We ran PBEsol on substitutional Co on the Cu site in Al1 Cu1 (No. 123) (1-in-16 doping, with +1.5% equibiaxial strain parallel to (001)) and found that its unit cell dimension a is 2.860 angstrom, its lattice constant c is 3.115 angstrom, its doped-site bond distance d_avg, averaged over the 14 nearest neighbours is 2.693 angstrom and its relative variation of the volume per atom is -1.725 %.
We ran PBE on Al2 As1 Sb1 (No. 156) and found that its unit cell dimension a is 4.221 angstrom and its lattice constant c is 6.949 angstrom.
We ran PBEsol on S2 Se2 Te1 Zn5 (No. 44) and found that its unit cell dimension a is 3.978 angstrom, its b lattice parameter is 3.978 angstrom, its lattice constant c is 27.93 angstrom, its density is 5.084 g/cm³, its ⟨dNN⟩ is 2.402 angstrom and its min. internuclear distance is 2.355 angstrom.
When GaAlBi2 (P1) is calculated with PBE, the unit cell dimension a is 4.551 angstrom, the b lattice parameter is 7.476 angstrom and the lattice constant c is 12.01 angstrom.
When O3-NaCoO2 (R-3m) is calculated with PBE, the unit cell dimension a is 2.933 angstrom, the lattice constant c is 15.60 angstrom, the density is 4.883 g/cm³, the ⟨dNN⟩ is 2.053 angstrom and the min. internuclear distance is 1.957 angstrom. Experiment gives NaCoO2 (R-3m) a = 2.88, c = 15.58 Å (rhombohedral, ABCABC oxygen packing, powder).
We ran LDA on Mg3Cd (Pm-3m) and found that its unit cell dimension a is 4.338 angstrom, its density is 3.770 g/cm³, its ⟨dNN⟩ is 3.067 angstrom and its min. internuclear distance is 3.067 angstrom.
When Ba1 Si1 (No. 63) is calculated with PBE, the unit cell dimension a is 5.053 angstrom, the b lattice parameter is 12.15 angstrom, the lattice constant c is 4.152 angstrom, the density is 4.311 g/cm³, the ⟨dNN⟩ is 2.962 angstrom and the min. internuclear distance is 2.507 angstrom. As measured, it has a = 5.028, b = 11.929, c = 4.131 Å (diffraction, on the paper's own axes) and a density of 4.433 g/cm³ (X-ray).
We ran PBE on ScCo3B2 (P6/mmm) and found that its unit cell dimension a is 4.898 angstrom and its lattice constant c is 2.954 angstrom. As measured, it has a = 4.864 Å (298 K).
We ran PBE on substitutional Sn on the Al site in Al1 Ga1 In2 O6 (No. 146) (1 out of 4) and found that its unit cell dimension a is 5.331 angstrom, its lattice constant c is 14.00 angstrom, its doped-site bond distance d_avg, averaged over the 6 nearest neighbours is 2.111 angstrom and its relative variation of the volume per atom is 4.042 %.
We ran r2SCAN on substitutional Bi on the Te site in Cd4 Se3 Te1 (No. 123) (1 out of 4) and found that its unit cell dimension a is 4.106 angstrom, its lattice constant c is 11.62 angstrom, its doped-site bond distance d_avg, averaged over the 6 nearest neighbours is 2.966 angstrom and its relative variation of the volume per atom is 0.403 %.
We ran rVV10 on Si substituting for Sb in hexagonal Ge2Sb2Te5 (P-3m1) (1 in 8) and found that its unit cell dimension a is 4.306 angstrom, its lattice constant c is 17.41 angstrom, its doped-site bond distance d_avg, averaged over the 6 nearest neighbours is 3.050 angstrom and its relative variation of the volume per atom is -1.571 %.
We ran PBEsol on ZrTiNiSi3 (Amm2) and found that its unit cell dimension a is 3.595 angstrom, its b lattice parameter is 3.719 angstrom, its lattice constant c is 13.26 angstrom, its density is 5.283 g/cm³, its ⟨dNN⟩ is 2.527 angstrom and its min. internuclear distance is 2.366 angstrom.